DFT results

NiAuSn$_{2}$(11$\bar{2}$0) surface (P$\bar{3}$m1, No. 164), 8.3 Å slab by DFT-PBEsol -> mean density of states in a window of roughly ±0.2 eV centred on E$_{F}$ 0.725 states/eV per atom
SnSi2CGe2 (P1), Al substituting for Sn (next to 2 C and 2 Ge), 1 in 6 by DFT-r2SCAN -> mean density of states in a window of roughly ±0.4 eV centred on E$_{F}$ 0.107 states/eV per atom
Si by WC -> volume 20.3 Å^3/atom [observed: volume = 20.02 Å³/atom (diffraction)]
AlGa3F12 (Im-3m) by PET-MAD-S 1.6 (machine-learned potential) -> bulk modulus K 128 GPa
beta-GaAlO$_{3}$(100) surface (C2/m, No. 12), 11.8 Å slab by PET-MAD-S 1.6 (machine-learned potential) -> γ$_{surf}$ 0.83 J/m^2
half-Heusler YPtBi(110) surface, 11.9 Å slab by MACE-MPA-0+D3(BJ) (machine-learned potential) -> γ$_{surf}$ 1.38 J/m^2
CoAl(11$\bar{2}$0) surface (R$\bar{3}$m, No. 166), 9.4 Å slab by vdW-DF-cx -> net spin moment 0.34 μB per atom
Bi$_{3}$SbSeTe$_{5}$ (P1, No. 1), Ti-for-Bi substitution (TiBi) (next to 1 Se and 5 Te), 1/9 substitution by r2SCAN+rVV10 -> net μ$_{spin}$ per cell 1 μ_B, largest local magnetic moment (spin contribution) 0.797 μ_B